Within GGA-PBEsol, 4H-SiC [P63mc] (+1% uniaxial strain along [0001]) (remark: without LO-TO splitting) is found to have a highest zone-center phonon frequency of 895 cm-1. When unstrained SiC (3C (zinc blende), F-43m) is measured, the highest zone-centre phonon is 797.5 cm⁻¹ (292 K, FTIR reflectance). ZrSi2O6 [C222] was studied in LDA, where its volume equals 16.9 Å³/atom. Within SevenNet-l3i5 (machine-learned potential), tetragonal Al3PAs2 [I-4m2, tetragonal] is found to have an elastic constant C44 of 45.87 GPa, a Poisson's ratio (Hill average) of 0.300, a Vickers hardness (empirical estimate) of 5.213 GPa, a longitudinal speed of sound in a polycrystal of 6.122 km/s, a transverse speed of sound in a polycrystal of 3.273 km/s and an elastic Debye temperature of 385.6 K. Within PET-OMat-S (machine-learned potential), tetragonal RuCoNi2Si8 [P4mm, tetragonal] ((001)-plane biaxial strain: +0.5%) is found to have a volume of 13.7 Å³/atom. Within r2SCAN+rVV10, monoclinic PbGe3Se4 [Pm, monoclinic] ((001)-plane biaxial strain: -1.5%) is found to have a longest distance from Pb to its first shell of neighbours of 3.515 Å and a strain normal to the (001) plane of 0.640 %. rhombohedral CoNi4Si10 [R-3m, rhombohedral] was studied in GGA-PBE, where its density of states within about 0.4 eV of the Fermi level equals 0.225 states/eV per atom. CdSnP2 [P-4m2] (at 2 GPa) was studied in MACE-MPA-0 (machine-learned potential) (remark: without LO-TO splitting), where its highest zone-center phonon frequency equals 311 cm-1. hexagonal copper(I) bromide (CuBr) [P63/mmc, hexagonal] was studied in GGA-PBEsol, where its density equals 5.691 g/cm³, its mean distance to the nearest neighbour equals 2.355 Å, its lattice constant a equals 4.079 Å, its lattice constant c equals 5.809 Å and its shortest distance from Cu to another atom equals 2.355 Å. As measured, CuBr (F-43m) has a density of 5 g/cm³. Within GGA-PBEsol, tetragonal sodium antimonate (NaSbO3) [P4/mbm, tetragonal] is found to have a volume of 11.7 Å³/atom. In experiments on NaSbO3 (R-3), the volume is 12.92 Å³/atom (diffraction). rhombohedral LAO [R-3c, rhombohedral] (P = 6 GPa) was studied in GGA-PBEsol (remark: without LO-TO splitting), where its highest zone-center phonon frequency equals 790 cm-1. Within GGA-PBEsol, tetragonal Pb2HfTiO6 [P4mm, tetragonal] is found to have a formation energy of -2.54 eV/atom. Within r2SCAN+D3(BJ), rutile germania (remark: doubtful: it includes the strain energy of another functional's geometry) is found to have a formation energy of -1.86 eV/atom. Experiment gives it a formation enthalpy of -580.1 kJ/mol (298.15 K). cubic NbIr3 [Pm-3m, cubic] was studied in GGA-PBE, where its elastic constant C44 equals 251.0 GPa, its Poisson's ratio (Hill average) equals 0.231, its longitudinal speed of sound in a polycrystal equals 5.680 km/s, its transverse speed of sound in a polycrystal equals 3.360 km/s and its elastic Debye temperature equals 449.0 K. trigonal Sc2InN3 [P-3m1, trigonal] (uniaxial [0001] strain of -2%) was studied in GGA-PBEsol, where its volume equals 11.6 Å³/atom. Within GGA-PBE, orthorhombic InAlBi2 [Amm2, orthorhombic] is found to have a density of states within about 0.2 eV of the Fermi level of 0.387 states/eV per atom and a mean Fermi velocity of 8.834 10⁵ m/s. hexagonal Ba3SeTe2 [P-6m2, hexagonal] (P-6m2 ordered phase, 38% dissimilar pairs) was studied in GGA-PBE, where its calculated band gap equals 1.75 eV. monoclinic Pb2SSe [P2/m, monoclinic] ((010)-plane biaxial strain: -1%) was studied in PET-MAD-S 1.6 (machine-learned potential), where its lowest optical phonon at the zone centre (negative if imaginary) equals 27.35 cm⁻¹. Within PBE+D3(BJ), monoclinic W3MoSe4Te4 [Cm, monoclinic] ((100)-plane biaxial strain: -0.8%) is found to have a longest distance from Mo to its first shell of neighbours of 2.698 Å and a strain normal to the (100) plane of 0.361 %. CrTi5ZrN7 [I4mm] was studied in MACE-MPA-0 (machine-learned potential), where its shear modulus (Hill average) equals 123.5 GPa, its Young's modulus (Hill average) equals 313.8 GPa, its elastic constant C11 equals 414.7 GPa, its elastic constant C12 equals 183.3 GPa, its elastic constant C13 equals 114.3 GPa and its elastic constant C33 equals 405.5 GPa. Within LDA, trigonal Cd2PI [P3m1, trigonal] (uniaxial [11-20] strain of +2%) (remark: without LO-TO splitting) is found to have a highest zone-center phonon frequency of 305 cm-1. trigonal In5GaN4As2 [P31m, trigonal] was studied in SevenNet-0 (machine-learned potential), where its elastic constant C44 equals 21.41 GPa, its Poisson's ratio (Hill average) equals 0.366, its Vickers hardness (empirical estimate) equals 3.565 GPa, its longitudinal speed of sound in a polycrystal equals 4.255 km/s, its transverse speed of sound in a polycrystal equals 1.954 km/s and its elastic Debye temperature equals 245.6 K. Within GGA-PBEsol, hexagonal CoPd [P-6m2, hexagonal] is found to have a lattice constant a of 2.659 Å, a lattice constant c of 4.191 Å, a density of 10.70 g/cm³, a mean distance to the nearest neighbour of 2.598 Å and a shortest distance from Pd to another atom of 2.598 Å. Within PET-OMAD-S (machine-learned potential), ε-Ag3Sn [Pmmn, orthorhombic] ((001)-plane biaxial strain: +1.6%) is found to have a volume of 18.3 Å³/atom. In experiments on unstrained Ag3Sn (Pmmn), the volume is 18.49 Å³/atom (diffraction). Al2AsSb [Pmn21] (-4.5% uniaxial strain along [010]) was studied in LDA, where its calculated smallest direct gap equals 0.784 eV. Hf2GeSiO8 [I-4] was studied in GGA-PBEsol, where its lowest optical phonon at the zone centre (negative if imaginary) equals 139.5 cm⁻¹, its mean electronic relative permittivity equals 4.507, its long-wavelength refractive index (mean over directions) equals 2.123 and its birefringence (extraordinary less ordinary index) equals -0.040. tetragonal YLuAl2O6 [I-42m, tetragonal] (using the LaLuAl2O6 cell parameters) was studied in LDA, where its mean distance to the nearest neighbour equals 1.970 Å and its mean distance from the Y site to its 12 nearest neighbours equals 2.631 Å. orthorhombic Pt3Cu [Pmmm, orthorhombic] was studied in GGA-PBEsol, where its density of states within about 0.2 eV of the Fermi level equals 1.345 states/eV per atom and its mean Fermi velocity equals 2.719 10⁵ m/s. Within PBE0, tetragonal Ba2ZrTiO6 [P4/mmm, tetragonal] ((100)-plane biaxial strain: +2%) is found to have a calculated band gap of 4.30 eV. Experimentally, unstrained Ba2ZrTiO6 (alloy, Pm-3m) has a band gap of 3.3 eV (diffuse reflectance). Within HSE06@PBE, 4H-zinc sulphide ((0001)-plane biaxial strain: -1.6%) is found to have a calculated band gap of 3.46 eV. When unstrained ZnS (4H, P63mc) is measured, the band gap is 3.85 eV. Within GGA-PBEsol, FePtNi6 [P4/mmm] (+3% uniaxial strain along [100], other dimensions held) is found to have a mean distance to the nearest neighbour of 2.475 Å, a shortest distance from Pt to its first shell of neighbours of 2.549 Å and a longest distance from Pt to its first shell of neighbours of 2.590 Å. Within r²SCAN, monoclinic HfV2TiSi8 [Cm, monoclinic] ((001)-plane biaxial strain: +1%) is found to have a volume of 14.2 Å³/atom. trigonal Li4CS6O [P31m, trigonal] was studied in MACE-MPA-0 (machine-learned potential), where its elastic constant C44 equals 17.73 GPa, its Poisson's ratio (Hill average) equals 0.276, its longitudinal speed of sound in a polycrystal equals 5.766 km/s, its transverse speed of sound in a polycrystal equals 3.210 km/s and its elastic Debye temperature equals 415.9 K.